Calculated properties

| compound | space group | system | measured | functional | remark | result |
|---|---|---|---|---|---|---|
| MgAu$_{5}$P | #123 | - | - | PBEsol+D3(BJ) | - | atomic volume 16.9 Å³/atom |
| ordered PbCd$_{0.5}$Hg$_{0.5}$Se$_{2}$ | #121 | - | - | HSEsol | - | computed E$_{g}$ 0.92 eV |
| LaPtAl | #12 | - | - | AM05 | - | computed E$_{g}$ 0.00 eV |
| C$_{2}$H$_{3}$AuClN | #11 | - | - | rVV10 | - | atomic volume 13.9 Å³/atom |
| ordered Hf$_{1.5}$Ti$_{0.5}$BiAs | #156 | - | - | vdW-DF3-opt1 | - | density of electronic states g(E) within roughly 0.4 eV on either side of the Fermi level 0.382 states/eV per atom |
| W3MoO12 | Pmmm | -1.6% biaxial strain in the (010) plane | - | vdW-DF | - | atomic volume 14.0 Å³/atom |
| Y3CoAl3Si2 | P-62m | - | - | SevenNet-0 (machine-learned potential) | - | shear modulus (VRH average) 28.00 GPa; Hill-averaged Young's modulus 75.76 GPa; c$_{11}$ 109.0 GPa; c$_{12}$ 69.44 GPa; c$_{13}$ 68.73 GPa; c$_{33}$ 146.2 GPa |
| CI$_{3}$F$_{3}$Ge | #12 | at the lattice parameters of CI$_{3}$F$_{3}$Si | - | r2SCAN+D3(BJ) | - | computed E$_{g}$ 2.35 eV |
| C$_{4}$H$_{8}$N$_{2}$O$_{4}$ | #12 | +2.4% shear deformation between [100] and [010] | - | DD-RSH-CAM | - | computed minimum direct band gap 7.262 eV |
| La2Ni2O7 | Fd-3m | - | - | hybrid DFT (HSE06) | - | density ρ 6.417 g/cm³; average nearest-neighbor distance ⟨d$_{NN}$⟩ 2.010 Å; a 10.16 Å; average La-site bond length (2 nearest neighbors) 2.201 Å |
| ordered Mg$_{0.5}$Zn$_{0.5}$S | #115 | - | - | hybrid DFT (HSE06) | - | atomic volume 21.3 Å³/atom |
| Mo2SSeTe2 | R3m | - | - | HSE03+SOC | - | computed minimum direct band gap 1.022 eV |
| MgScAlHfO6 | R3 | on the lattice of MgAlGaHfO6 | - | DFT (PBEsol) | doubtful | harmonic average of the effective mass of holes over crystal directions 1.183 m_e |
| ordered GaP$_{0.8}$Sb$_{0.2}$ | #160 | - | - | hybrid DFT (HSE06) | - | computed minimum direct band gap 0.632 eV |
| D022 NbAl3 | I4/mmm | - | - | mBEEF | - | density of electronic states g(E) within roughly 0.2 eV on either side of the Fermi level 0.133 states/eV per atom |
| In7P3As3Sb | Imm2 | - | - | vdW-DF-cx | doubtful: it includes the strain energy of another functional's geometry | formation energy from the elements -0.15 eV per atom |
| SrCaPtCuAl$_{4}$ | #1 | - | - | DFT (r2SCAN) | - | formation energy from the elements -0.61 eV per atom |
| Sr$_{3}$Ag$_{4}$Si$_{2}$ | #12 | at the lattice parameters of Sr$_{3}$Zn$_{4}$Si$_{2}$ | - | SG4 | - | density of electronic states g(E) within roughly 0.2 eV on either side of the Fermi level 0.408 states/eV per atom |
| GaNbF$_{8}$ | #65 | - | - | HSE06+D3 | doubtful: two programs disagree under rev-vdW-DF2 | computed minimum direct band gap 5.588 eV |
| Mg$_{3}$WPt$_{12}$ | #123 | - | - | EAM (force field) | - | c$_{44}$ 58.34 GPa; Poisson's ratio (Hill) 0.400; v$_{L}$ (polycrystal) 3.872 km s⁻¹; transverse elastic wave velocity in the polycrystal 1.579 km s⁻¹; Debye temperature Θ$_{D}$ from the average sound velocity 212.5 K |
| K$_{4}$Au$_{2}$PBi | #38 | - | - | DFT (PBEsol) | - | atomic volume 31.3 Å³/atom |
| RhNi2Cu2Al5 | P4mm | - | - | hybrid DFT (HSE06) | - | computed E$_{g}$ 0.00 eV |
| HgB$_{2}$GeO$_{6}$ | #148 | biaxial ε$_{∥}$ = -0.75%, (11-20) plane | - | DFT (r2SCAN) | - | strain energy E$_{s}$ 1.109 meV atom⁻¹; average in-plane normal stress (+ tensile, − compressive) -2.093 GPa |
| cubic inverse perovskite Sr$_{3}$SiO | - | - | Sr3SiO (Pnma): band gap 0.84 eV (powder, diffuse reflectance) | hybrid DFT (HSE06) | - | computed E$_{g}$ 0.35 eV |
| K$_{2}$Pd$_{2}$CoS$_{4}$ | #69 | alternating spin-up and spin-down (010) planes | - | DFT (PBEsol) | - | density ρ 3.990 g/cm³; average nearest-neighbor distance ⟨d$_{NN}$⟩ 2.483 Å |
| bismuth oxyiodide | - | free-standing 2D crystal, in-plane ε$_{xx}$ = ε$_{yy}$ = +0.75% | - | DFT-LDA | - | E$_{vac}$ − E$_{VBM}$ 6.50 eV |
| Ti$_{3}$Ni$_{3}$Ge$_{2}$Si | #44 | - | - | DFT (r2SCAN) | - | computed minimum direct band gap 0.916 eV |
| Sc$_{2}$InO | #166 | - | - | PET-OMat-S (machine-learned potential) | - | atomic volume 17.1 Å³/atom |
| C$_{6}$H$_{8}$Cl$_{6}$Cu$_{2}$N$_{4}$ | #2 | biaxial ε$_{∥}$ = -2.4%, (001) plane | - | rVV10 | not the ground state; doubtful: the gap is so narrow that the bands may be inverted | m$_{e}$* 2.65 m_e |
| HfPdNiGa | #216 | - | - | MACE-MPA-0 (machine-learned potential) | without LO-TO splitting | highest optical phonon frequency at Γ 167 1/cm |
| BaMgAu | P4/nmm | - | - | DFT (PBEsol) | - | density of electronic states g(E) within roughly 0.2 eV on either side of the Fermi level 0.729 states/eV per atom; shear modulus (VRH average) 10.66 GPa; Hill-averaged Young's modulus 28.03 GPa; c$_{11}$ 52.13 GPa; c$_{12}$ 27.10 GPa; c$_{13}$ 22.03 GPa |
| Co$_{5}$Cu$_{3}$ | #25 | - | - | PET-OMat-S (machine-learned potential) | - | lowest zone-center optical phonon frequency (negative if imaginary) 80.61 1/cm |